Simulation summary

Calculations on Sr4PbTe5 (space group I4/m, no. 87) with HSE06 yield a calculated Eg of 2.38 eV. With LDA, we obtain for MoTeS4 (space group P2/m) a density of states within about 0.4 eV of the Fermi energy of 0.693 states/eV per atom and a maximum site-projected spin moment of 0.000 Bohr magnetons. With optPBE-vdW, we obtain for Zr3Ti3C4 (space group C2, no. 5) a formation enthalpy of -0.68 eV per atom. With r2SCAN, we obtain for AgCd2GaSe4 (space group I-42m, no. 121) a conduction-band effective mass of 0.10 m₀. Calculations on ZnPbP2 (space group I-42d, no. 122) with PBEsol yield a lowest zone-center optical phonon frequency (negative if imaginary) of 59.11 cm^-1. Calculations on HgCdC4N4S4 (space group I-4) (+1.5% uniaxial strain along [100]) with LDA yield a V/N of 18.0 Å³ per atom. Calculations on In5Ga2P5As2 (space group R3m) (+1.5% biaxial strain in the (0001) plane) with PBEsol (remark: without LO-TO splitting) yield a highest phonon wavenumber at q = 0 (without LO–TO splitting) of 353 cm^-1. With SevenNet-0 (machine-learned potential), we obtain for Sr2Cd2In6O12Te (space group Fmm2, no. 42) a V/N of 22.4 Å³ per atom. With PET-OMAD-S (machine-learned potential), we obtain for AuCuHgSiS4 (space group I-4, no. 82) (remark: without LO-TO splitting) a highest phonon wavenumber at q = 0 (without LO–TO splitting) of 481 cm^-1. With HSE06, we obtain for cubic ZnTe a calculated Eg of 2.15 eV. Experimentally, it has a band gap of 2.26 eV (298 K). With HSE06, we obtain for Ga3BP4 (space group R3m, no. 160) a conduction-band effective mass of 0.25 m₀. Calculations on LaYIn2Sc4Te4 (space group I4mm, no. 107) with r2SCAN yield a mass density of 5.828 g/cm³, a nearest-neighbor distance averaged over all atoms of 3.035 Å, a lattice constant a of 6.280 Å, a c-axis lattice parameter of 16.58 Å, a mean bond length at the Y site for 5-fold coordination of 3.317 Å and a mean bond length at the La site for 5-fold coordination of 3.342 Å. Calculations on Na3WO3F3 (space group R3, no. 146) (+2.4% uniaxial strain along [0001]) with r²SCAN+D3(BJ)-ATM yield an E(ε) − E(0) of 1.340 meV/atom and a uniaxial stress σ (positive in tension) of 1.384 GPa. With PET-MAD-S 1.6 (machine-learned potential), we obtain for CdHg3ZnS5 (space group Imm2) (at 2 GPa) a V/N of 23.8 Å³ per atom. With LDA, we obtain for RhAl3 (space group Cmcm, no. 63) a calculated Eg of 0.00 eV. Calculations on Ba2SrZn3O6 (space group C2, no. 5) with r2SCAN (remark: doubtful: two programs disagree under PBEsol) yield a mean bond length at the Ba site for 4-fold coordination of 2.667 Å. With BEEF-vdW, we obtain for Li3Pb (space group Fm-3m, no. 225) (at 3 GPa) a V/N of 17.1 Å³ per atom. In experiments on Li3Pb (Fm-3m) at ambient pressure, the volume is 18.69 Å³/atom (diffraction). Calculations on WAs2 (space group P63/mmc, no. 194) with HSE12s yield a lowest zone-center optical phonon frequency (negative if imaginary) of 55.80 cm^-1. With GW (G0W0 from HSE06), we obtain for Rb2HfCl6 (space group P-3m1, no. 164) (on the lattice of Rb2TiCl6) a calculated Eg (direct) of 7.173 eV. With r2SCAN, we obtain for Rh2CuAl3 (space group Cmmm) a formation enthalpy of -0.84 eV per atom. With PBEsol, we obtain for Hf2Co (space group I4/mcm, no. 140) an elastic stiffness c33 of 216.3 GPa, an elastic stiffness c44 of 34.81 GPa and a Poisson's ratio from the Hill-averaged bulk and shear moduli of 0.392. With r²SCAN+D4, we obtain for CaHP (space group Pnma, no. 62) a V/N of 17.6 Å³ per atom. Calculations on Cs2LaBiTe4 (space group P2/m, no. 10) with r²SCAN+D4 yield a mean electronic dielectric constant ε∞ of 7.146 and a zero-frequency electronic refractive index (directional average) of 2.673. Calculations on Sc2CF2 (space group R-3m, no. 166) (+2.25% biaxial strain in the (0001) plane) with vdW-DF2 yield a lowest zone-center optical phonon frequency (negative if imaginary) of 154.2 cm^-1. With PBEsol, we obtain for SrMg2As2 (space group P-3m1, no. 164) (+4.5% uniaxial strain along [0001]) a lowest zone-center optical phonon frequency (negative if imaginary) of 99.90 cm^-1, an average lattice thermal conductivity at 300 K of 5.210 W/(m·K), a lattice thermal conductivity κ⊥ (normal to c) at 300 K of 5.389 W/(m·K), a lattice thermal conductivity κL along c at 300 K of 4.851 W/(m·K) and a κl,avg (300 K, no isotope scattering) of 5.264 W/(m·K). With PBEsol, we obtain for TlCu3SeS (space group C2/m, no. 12) an elastic Debye temperature θD of 186.9 K. Calculations on Ba3La (space group P4/mmm) with PET-MAD-S 1.6 (machine-learned potential) (remark: without LO-TO splitting) yield a highest phonon wavenumber at q = 0 (without LO–TO splitting) of 84 cm^-1. Calculations on stannite Ag2CdSnSe4 (+4.5% biaxial strain in the (110) plane, other dimensions held) with PET-OMat-S (machine-learned potential) yield an E(ε) − E(0) of 32.26 meV/atom and a mean in-plane stress σ∥ (positive = tensile) of 3.567 GPa. With HSE06, we obtain for infinite-layer SrCuO2 (+3.6% uniaxial strain along [110], other dimensions held) a density of states within about 0.2 eV of the Fermi energy of 0.145 states/eV per atom. Calculations on Ba3NiO4 (space group R-3c, no. 167) (+1.2% uniaxial strain along [11-20]) with r²SCAN+rVV10 yield a maximum site-projected spin moment of 1.375 Bohr magnetons. Calculations on Sc6Sn2SiTe3 (space group C2/m) with HSE06 yield a density of states within about 0.4 eV of the Fermi energy of 0.163 states/eV per atom. With vdW-DF-C09, we obtain for Ca2Pt3Au (space group R-3m, no. 166) a formation enthalpy of -0.87 eV per atom.